compound	space group	case	functional	result	measured
ordered Hg0.5Cd0.5P2	P2_1/c, no. 14	-	r²SCAN+rVV10	volume 23.0 Å³/atom	-
diopside (MgCaSi2O6)	-	(010) face	r2SCAN	surface energy 1.12 J/m2	-
Bi3LiO8	Immm, no. 71	-	r²SCAN+rVV10	formation energy -1.08 eV/atom	-
Ba2Sr3CaSi2O10	Cmcm	-	HSE06	net magnetic moment 0.00 μB/atom	-
RhAlO2	R-3m, no. 166	-	r2SCAN	density 6.69 g/cm³; energy above competing phases 93 meV/atom; cohesive energy 5.84 eV/atom; states at Fermi level 0.48 per eV per atom	-
MoTa3	Fm-3m, no. 225	-	r2SCAN	bulk modulus 219 GPa	-
(0001)-oriented Bi7Na8SbO24 surface	R3, no. 146	-	r2SCAN	surface energy 0.34 J/m2	-
VAgCs2S4	Fddd, no. 70	-	r2SCAN	shear modulus 7 GPa; Young's modulus 19 GPa	-
Al2CaO4	P2_1/m, no. 11	-	r2SCAN	volume 10.3 Å³/atom	Al2CaO4 (P21/c): volume 12.73 Å³/atom (diffraction)
Ge5O25As6	R-3c, no. 167	-	r²SCAN+rVV10	net magnetic moment 0.00 μB/atom	-
TbKS2	R-3m, no. 166	-	B3LYP	density 4.02 g/cm³	-
ordered Mg0.2Zn0.8S	I-4m2, no. 119	-	r²SCAN+U, scaled to measurement	energy of Mn²⁺'s emission from r2SCAN+U 2.20 eV	-